DFT results

Formula  Space group  System  experimental value  Method  Remark  net magnetization [μ_B/atom]
rutile chromium dioxide  -  -  saturation moment per atom = 0.6667 μB (rutile, powder, 10 K, magnetometry)  DFT-PBEsol  not the ground state  0.0
Cu2 Fe1 Pd1  P4mm  +1% [100] uniaxial strain  -  MGGAC  -  0.8
MnSi2 (manganese disilicide)  P6422  -  -  revTPSS  -  0.3
As2 Cu2 Eu1 Sr1  P-3m1  -  -  PBEsol+SOC  -  1.2
Ga1 In1 Mn2  P4/mmm  -  -  SCAN+rVV10  -  1.7
MnFeZn4  P4/mmm  -  -  BLYP  -  0.9
EuPtSn2Si  I4mm  -  -  DFT-HSE06  -  1.4
EuMn2P2  P-3m1  on the lattice of EuMn2As2  -  DFT-PBEsol  -  2.2